DFT results

| Formula | Symmetry | Functional | Static k value | measured |
|---|---|---|---|---|
| CrTiSbO₆ | P4̄2₁m, #113 | r2SCAN+U, with HSE06's ε∞ | 26.8 | - |
| Ca₄Ta₂O₉ | P2₁/c, #14 | HSE06 | 28.1 | Ca4Ta2O9 (phase not stated): static permittivity 22 (ceramic, microwave frequency) |
| monocalcium aluminate | P2₁/c, #14 | r2SCANh | 9.2 | - |
| SrIn2P2 | P63/mmc | r2SCANh | 15.3 | - |
| magnesium metagermanate | R3c, #161 | r2SCANh | 12.5 | MgGeO3 (Pbca): static permittivity 6.8 (polycrystal, microwave dielectric measurement) |
| hexagonal delafossite copper scandium oxide | - | r2SCANh | 11.5 | - |
| Ti₃GeO₈ | P2/m, #10 | HSE06 | 113.6 | - |
| aluminum tantalate | Pbcn, #60 | r2SCANh | 31.7 | - |